DFT results

Formula, Symmetry, Case, Functional, Remark, Result, measured
α-PbO2-type SnO2, Pbcn, "As substituting for Sn, 1 in 8", hybrid DFT (HSE06), -, computed widest band gap in the vicinity of the Fermi level 2.231 eV; computed gap between the highest occupied and lowest unoccupied levels 0.000 eV, "SnO2 (Pbcn): band gap = 3.74 eV (film, optical transmission)"
Ba3ScFe2O9, P-3m1, "neutral Sc_{Ba} (site 2 of 2), simulation box of 30 atoms", DFT (r2SCAN), doubtful, DOS spin polarization near E_F 65.44 %, -
SrCaI4, P2/m, -, HSE06+D3(BJ), -, computed widest band gap in the vicinity of the Fermi level 4.301 eV; computed gap between the highest occupied and lowest unoccupied levels 4.301 eV, -
21R-SiC, R3m, -, DSH, -, computed widest band gap in the vicinity of the Fermi level 3.008 eV; computed gap between the highest occupied and lowest unoccupied levels 3.008 eV, "band gap = 2.86 eV (21R, exciton energy gap, at 4.2 or 6 K)"
BaSr3Zn2, C2/m, "neutral Va_{Zn} (site 1 of 2), simulation box of 36 atoms", HSE12s, -, density of states within about 0.4 eV of the Fermi energy 1.042 states/eV per atom, -
hexagonal WO3, P6/mmm, "Hf substituting for W, 16.7% Hf", DFT (LDA), "doubtful: the moment doesn't fit the electron count, so bands are partly filled on this k-mesh", net spin magnetisation per cell 1.018 Bohr magnetons; maximum site-projected spin moment 0.057 Bohr magnetons, -
Mn4Co8Si3Ge, Pm-3m, -, DFT (PBEsol), -, net magnetization 1.25 Bohr magnetons per atom, -
RhCo2Ni2Al5, P4/mmm, "(110)-oriented surface, 6.1 Å thin film", DFT (PBEsol), -, computed E_g 0.00 eV, -